crystal & symmetry & case & experiment & functional & remark & result \\
\hline
rutile-type ruthenium dioxide & - & neutral $\mathrm{F_{i}}$, 24 atoms/cell & - & revTPSS & - & density of electronic states g(E) within roughly 0.4 eV on either side of the Fermi level 0.597 states/eV per atom \\
hexagonal TaMoS$_2$Te$_2$ & P$\bar{6}$m2 & neutral $\mathrm{Cu_{i}}$, 24 atoms/cell & - & DFT-PBE & - & density of electronic states g(E) within roughly 0.4 eV on either side of the Fermi level 0.568 states/eV per atom \\
FeB-type hafnium monosilicide & - & $\mathrm{Ta_{Hf}}$, sublattice concentration 1/16 & - & r2SCAN+D3(BJ)-ATM & doubtful: it includes the strain energy of another functional's geometry & ΔE$_{sub}$ 0.83 eV \\
orthorhombic SnSi$_2$Ge$_3$ & Cmc2$_1$ & - & - & PW91 & doubtful: it includes the strain energy of another functional's geometry & mixing energy relative to SiGe and SnGe in the P63mc structure 10.52 meV atom⁻¹ \\
orthorhombic Sc$_2$PBr$_2$Cl & Pmmm & - & - & DFT (LDA) & - & bulk elastic modulus 70 GPa \\
tetragonal TiSiO$_4$ (titanium orthosilicate) & I$\bar{4}$m2 & - & - & PW91 & doubtful & directional harmonic mean hole mass ⟨1/m$_h$*⟩⁻¹ 4.746 m0 \\
TaNb4VN6 & Amm2 & - & - & PET-OMAD-S (machine-learned potential) & - & polycrystalline transverse sound velocity 4.308 km/s; Debye temperature derived from elastic moduli 658.7 K \\
orthorhombic K$_2$SnO$_3$ (potassium stannate) & Pnma & neutral $\mathrm{V_{Sn}}$, 24 atoms/cell & - & DFT (r2SCAN) & - & total spin magnetic moment of the cell 2 μ_B; maximum site-projected spin moment 0.416 μ_B \\
monoclinic LiNbO$_3$ (lithium niobate) & C2/c & (001) surface plane, 4.9 Å slab & LiNbO3 (R3c): electron affinity 1.5 eV & WC & - & conduction band minimum below the vacuum level 3.34 eV \\
GeSi2N4 & P21/m & neutral Si-on-Ge antisite, 28-atom cell, from the pure elements & - & SevenNet-0+D3(BJ) (machine-learned potential) & - & formation enthalpy -2.42 eV \\
trigonal Ti$_3$Mo$_3$Al$_2$C$_4$ & P3m1 & $\mathrm{Fe_{Mo}}$ (site 3 of 3), sublattice concentration 1/12 & - & SevenNet-0 (machine-learned potential) & - & ΔE$_{sub}$ 0.59 eV \\
orthorhombic Y$_3$BiO$_4$SeS & Amm2 & - & - & DFT-PBE & - & average electron effective mass 0.97 m0 \\
Ru2IrNi2Al5 & P4mm & (110) surface, 8.4 Å film & - & DFT (LDA) & - & work function φ 5.04 eV \\
PbFI & P4/nmm & sheet, 1 layer & - & DFT-PBE & - & valence band maximum below the vacuum level 6.40 eV \\
hexagonal lanthanum chloride(0001) surface & P6$_3$/m & 10.8 Å slab & bulk LaCl3 (P63/m): band gap 7.0 eV & r2SCAN+D4 & - & theoretical direct band gap 4.496 eV \\
Sb2SeTe2 & R3m & - & Sb2SeTe2 (alloy, R-3m): band gap 0.38 eV (4.2 K, infrared transmission) & HSEsol & - & theoretical bandgap energy 0.27 eV \\
trigonal Al$_6$SbP$_2$As$_3$(10$\bar{1}$0) surface & P31m & 12.0 Å slab & - & PET-OMAD-S+D3(BJ) (machine-learned potential) & - & surface energy σ 1.07 J/m^2 \\
orthorhombic ordered Hf$_{0.6}$Zr$_{0.4}$N & Immm & - & - & PET-MAD-S 1.6 (machine-learned potential) & - & E$_f$ -1.94 eV atom⁻¹ \\
tetragonal ordered Mg$_{0.5}$Zn$_{0.5}$F$_2$(100) surface & P$\bar{4}$2$_1$m & 9.5 Å slab & - & DFT-PBE & - & valence band maximum below the vacuum level 8.95 eV \\
monoclinic Sr$_2$MgB$_2$S$_6$(100) surface & C2/m & 14.5 Å slab & - & RPBE & - & valence band maximum below the vacuum level 4.37 eV \\
delta′-niobium nitride(10$\bar{1}$0) surface & P6$_3$/mmc & 5.2 Å slab & - & DFT-PBE & - & density of electronic states g(E) within roughly 0.2 eV on either side of the Fermi level 0.774 states/eV per atom \\
cubic ordered CdTe$_{0.75}$Se$_{0.25}$ & P$\bar{4}$3m & $\mathrm{Bi_{Se}}$, sublattice concentration 1/4 & - & MACE-MPA-0 (machine-learned potential) & - & ΔE$_{sub}$ 1.58 eV \\
ZnS (zinc sulfide) & - & film with its surfaces parallel to the (110) planes, ≈10 Å thick, S → Te substitution at the outermost S sites & - & DFT-PBEsol & - & mean nearest-neighbour (NN) spacing 2.324 Å; out-of-plane distance between the outermost atoms 8.710 Å; distance from a substituted site to the nearest host atom in the film 2.500 Å \\
fluorite-type CoSi2 & Fm-3m & - & - & r2SCAN+SOC & - & density of electronic states g(E) within roughly 0.4 eV on either side of the Fermi level 0.331 states/eV per atom \\